Al1 La2 Mo1 O6 (space group #14) | r2SCAN+U | E_f -3.3 eV per atom
low-temperature phase MnBi (space group #194) | r2SCAN meta-GGA | E_f 0.0 eV per atom; vs lab value: formation enthalpy -19.7 kJ/mol
Cs2NaFe2Co10As36 (space group P-3) | r2SCAN meta-GGA | E_f -0.2 eV per atom
Al1 As32 Bi1 Cd15 Ge15 (space group #1) | HSEsol | E_f -0.1 eV per atom